Formula; Symmetry; System; Method; Remark; Result; measured
In2AlPSb2; P3m1; neutral In vacancy (next to 1 P and 3 Sb), 24-atom cell, from the pure elements; DFT (PBE); doubtful: it includes the strain energy of another functional's geometry; defect formation energy 0.98 eV; -
ordered Ga0.8Al0.2As; No. 82; -; DFT (PBE); -; calculated band gap 0.48 eV; Ga0.8Al0.2As (alloy, F-43m): band gap 1.76 eV (film, low temperature, -400 mV bias, photocurrent onset)
GeSi2N4(010) surface; No. 11; 7.4 Å film; DFT (PBE); -; calculated band gap 1.11 eV; -
Si2N2O(010) surface; No. 36; 11.0 Å film; DFT (LDA); doubtful: it includes the strain energy of another functional's geometry; surface energy 2.35 J/m2; -
ordered Al0.2Sc0.8N; No. 166; -; r²SCAN+rVV10; -; "calculated widest gap near the Fermi level 0.520 eV; calculated gap between filled and empty levels 0.520 eV"; -
MgCd3Se2Te2; P3m1; -; DFT (PBE); -; elastic Debye temperature 173.9 K; -
ordered Si0.5Ge0.375Sn0.125; No. 156; -; rev-vdW-DF2; -; density of states within about 0.4 eV of the Fermi level 0.087 states/eV per atom; -
Pb2F2ClBr; No. 99; -; DFT (PBE); -; "lattice constant a 4.158 Å; lattice constant c 7.789 Å"; -
NaKGeF6; No. 216; -; DFT (PBE); -; "lattice constant a 8.292 Å; density 2.898 g/cm³; mean distance to the nearest neighbour 2.011 Å; shortest distance between two atoms 1.836 Å"; -
Ni3S2; R32; (0001) surface, 9.5 Å film; RPBE; -; calculated band gap 0.00 eV; bulk Ni3S2 (R32): band gap 0 eV (a metal, no gap)
ordered W0.5Mo0.5Si2(100) surface; No. 12; 15.6 Å film; DFT (LDA); -; density of states within about 0.2 eV of the Fermi level 0.301 states/eV per atom; -
ReNCl4; No. 79; neutral rhenium-site vacancy (V_Re), 24-atom cell, from the pure elements; DFT (PBEsol); doubtful: it includes the strain energy of another functional's geometry; defect formation energy 6.40 eV; -
W3Mo5N8; P3m1; -; AM05; -; density of states within about 0.4 eV of the Fermi level 0.388 states/eV per atom; -
RuP; -; slab cut parallel to the (100) plane, about 8 Å thick; DFT (PBEsol); -; "lattice constant a 3.112 Å; lattice constant b 6.151 Å; mean distance to the nearest neighbour 2.315 Å; height between the outermost atoms 7.356 Å"; -
TiMoCu2; Pmn21; (100) surface, 8.8 Å film; DFT (PBEsol); -; work function 4.60 eV; -
Bi2O2S(101) surface; No. 139; 3.7 Å film; DFT (PBE); -; electron affinity 3.38 eV; -